DFT-PBEsol run on CsY2TlTe4 [P-6m2], -1.2% biaxial strain in the (0001) plane finished: volume = 34.6 Å³/atom
SevenNet-l3i5 (machine-learned potential) run on BaEuCu2Se2F2 [P4mm] finished: volume = 19.6 Å³/atom
MACE-MPA-0 (machine-learned potential) run on Fe1 Si2 Zr2 [C2/m] finished: volume = 16.0 Å³/atom
MACE-MPA-0 (machine-learned potential) run on NaLu2NbO6 [R3], R3 order with 100% unlike pairs finished: volume = 13.5 Å³/atom
LAK run on hexagonal Ti5Si3 finished: volume = 15.7 Å³/atom; vs experiment: volume = 15.57 Å³/atom (diffraction)
SevenNet-l3i5 (machine-learned potential) run on Ba2 In2 Mn1 O6 [R-3m] finished: volume = 18.6 Å³/atom
vdW-DF-cx run on Re1 S2 Se4 Ta2 [P3m1] finished: volume = 21.0 Å³/atom
GFN1-xTB (tight binding) run on Pb4 Se5 Sn1 [R-3m] finished: volume = 25.2 Å³/atom
MACE-MPA-0 (machine-learned potential) run on Ir3Co4Ni [P4mm] finished: volume = 12.4 Å³/atom
DFT-r2SCAN run on Au1 Ni3 S1 [Pm-3m] finished: volume = 13.8 Å³/atom
MACE-MPA-0+D3(BJ) (machine-learned potential) run on Hg1 I1 In1 Te1 [P3m1], (0001)-plane biaxial strain: -1.6% finished: volume = 35.7 Å³/atom
PET-MAD-S 1.6 (machine-learned potential) run on ordered Al0.25Ga0.75P [P3m1] finished: volume = 20.3 Å³/atom
r2SCAN+rVV10 run on Nb2 Pt3 S8 [P-3m1] finished: volume = 24.7 Å³/atom
DFT-r2SCAN run on Cd1 Mg5 [Amm2] finished: volume = 22.0 Å³/atom
DFT-HSE06 run on MgSc2GeO6 [P-6m2] finished: volume = 11.1 Å³/atom
rVV10 run on Kr [Im-3m], 3 GPa finished: volume = 33.4 Å³/atom
DFT-r2SCAN run on Ag1 Pd5 [P4/mmm] finished: volume = 15.3 Å³/atom
DFT-r2SCAN run on Ag3 Ti1 Zr2 [P4/mmm] finished: volume = 18.7 Å³/atom
r2SCAN+D4 run on C6H4N2O4 [P21/c], 3 GPa finished: volume = 8.9 Å³/atom; vs experiment: C6H4N2O4 (P21/c) at ambient pressure: volume = 10.42 Å³/atom (diffraction)
DFT-r2SCAN run on SiO2 [P21] finished: volume = 14.9 Å³/atom; vs experiment: SiO2 (P3221): volume = 12.55 Å³/atom (diffraction)
PET-OMat-S (machine-learned potential) run on As1 Ca1 Cu1 F1 [P4/nmm], uniaxial [100] strain of +0.5% finished: volume = 16.7 Å³/atom
DFT-r2SCAN run on Cs1 H5 O8 P2 [P-1], (100)-plane biaxial strain: +1.5% finished: volume = 12.3 Å³/atom; vs experiment: unstrained Cs1 H5 O8 P2 (P-1): volume = 12.22 Å³/atom (diffraction)
PET-MAD-S 1.6 (machine-learned potential) run on Au1 Cu1 Pd6 [P4/mmm] finished: volume = 14.9 Å³/atom
DFT-PBEsol run on C4 Cu4 Lu3 Y1 [Cmmm] finished: volume = 14.7 Å³/atom
DFT-PBEsol run on Ag2 Ca3 Ga1 [P4/mmm], (100)-plane biaxial strain: -1% finished: volume = 23.6 Å³/atom
rev-vdW-DF2 run on Po1 Te1 Zr1 [P63mc] finished: volume = 31.6 Å³/atom
r2SCAN+rVV10 run on ordered GeTe0.5Se0.5 [P4/mmm], uniaxial [110] strain of +0.5% finished: volume = 24.3 Å³/atom
DFT-r2SCAN run on W3Ti2Si2C7 [R3m], +2% uniaxial strain along [0001] finished: volume = 12.3 Å³/atom
DFT-HSE06 run on In4Al3P5As2 [R3m] finished: volume = 24.0 Å³/atom
DFT-r2SCAN run on Hf2 Ir6 Sc3 Ta1 [Cmmm] finished: volume = 16.8 Å³/atom
r2SCAN+D3(BJ) run on CsMg3CdP3 [Pmm2] finished: volume = 24.7 Å³/atom
r2SCAN+rVV10 run on Bi1 I1 Se1 [P21/m] finished: volume = 35.9 Å³/atom; vs experiment: Bi1 I1 Se1 (Pnma): volume = 32.34 Å³/atom (293 K, diffraction)